DFT results

Sc3Sb2S (P-3m1)
functional: PBEsol
density of states within about 0.2 eV of the Fermi level: 0.349 states/eV per atom
shear modulus (Hill average): 45.83 GPa
Young's modulus (Hill average): 115.7 GPa
elastic constant C11: 131.3 GPa
elastic constant C12: 43.29 GPa
elastic constant C13: 63.78 GPa

CoF6Lu (R-3, no. 148)
functional: r2SCAN
remark: doubtful: the run may have ended in a false, metastable or unconverged electronic or spin state
lowest optical phonon at the zone centre (negative if imaginary): -539.8 cm⁻¹

C4MoTi3 (I4/mmm, no. 139)
functional: GFN1-xTB (tight binding)
lowest optical phonon at the zone centre (negative if imaginary): 198.6 cm⁻¹

Ge2MoNi2Pd (P4mm, no. 99)
functional: PBEsol
formation energy: -0.3 eV/atom

CuNbO3 (C2/m, no. 12), +1% biaxial strain in the (001) plane
functional: r²SCANh
calculated band gap: 1.9 eV
expt.: unstrained CuNbO3 (C2/m): band gap = 2.0 eV

Cd4O3Se (P-43m, no. 215)
functional: vdW-DF-cx
formation energy: -1.0 eV/atom

B2 CoTi (Pm-3m, no. 221)
functional: HSE06
calculated band gap: 0.0 eV
expt.: band gap = 0 eV (a metal, no gap)

H6NaRuY (F-43m, no. 216), -2.4% biaxial strain in the (111) plane
functional: PBEsol
lowest optical phonon at the zone centre (negative if imaginary): 173.5 cm⁻¹
mean electronic relative permittivity: 5.624
long-wavelength refractive index (mean over directions): 2.372
birefringence (extraordinary less ordinary index): -0.009

Cd4Hg2STe5 (P3m1), +2% biaxial strain in the (0001) plane, other dimensions held
functional: LDA
calculated band gap: 0.0 eV

CGeSi2 (P-4m2, no. 115), -1% uniaxial strain along [100]
functional: r²SCAN+SOC
calculated band gap: 0.0 eV

CTaTi (I41md, no. 109)
functional: SevenNet-l3i5 (machine-learned potential)
shear modulus (Hill average): 62.71 GPa
Young's modulus (Hill average): 167.1 GPa
elastic constant C11: 254.9 GPa
elastic constant C12: 110.5 GPa
elastic constant C13: 131.7 GPa
elastic constant C33: 234.4 GPa

O4PdRu (Cmmm, no. 65)
functional: HISS
remark: doubtful
calculated band gap: 0.5 eV